Computed values

Stillinger-Weber (force field) run on Hg₃STe₂ (space group #119) finished: atomic volume = 30.6 A^3/atom
GGA-PBE run on GaAs, at 4 GPa finished: atomic volume = 22.4 A^3/atom [measured: GaAs (F-43m) at ambient pressure: volume 22.59 Å³/atom (diffraction)]
GGA-PBEsol run on B2 YZn finished: atomic volume = 21.8 A^3/atom [measured: volume 22.90 Å³/atom (diffraction)]
EAM (force field) run on Al finished: atomic volume = 16.6 A^3/atom [measured: volume 16.60 Å³/atom (diffraction)]
LDA run on Ga₃Pt (space group #223) finished: atomic volume = 15.0 A^3/atom
rigid-ion Morse (force field) run on MgZn₂O₃ (space group #119), -1% biaxial strain in the (100) plane finished: atomic volume = 11.7 A^3/atom
GGA-PBEsol run on WMoN (space group #160) finished: atomic volume = 11.8 A^3/atom
r²SCAN run on L21 MgNi₂Sn finished: atomic volume = 14.3 A^3/atom [measured: volume 14.17 Å³/atom (diffraction)]
GGA-PBEsol run on NbRuRhAl (space group #99) finished: atomic volume = 14.3 A^3/atom
GFN1-xTB (tight binding) run on CuAu-ordered Ga₂PAs finished: atomic volume = 23.2 A^3/atom
GGA-PBE run on hcp Zr, at 4.5 GPa finished: atomic volume = 22.3 A^3/atom [measured: Zr (P63/mmc) at ambient pressure: volume 23.28 Å³/atom (diffraction)]
PBE+D3(BJ) run on wurtzite BeS (space group P63mc) finished: atomic volume = 14.0 A^3/atom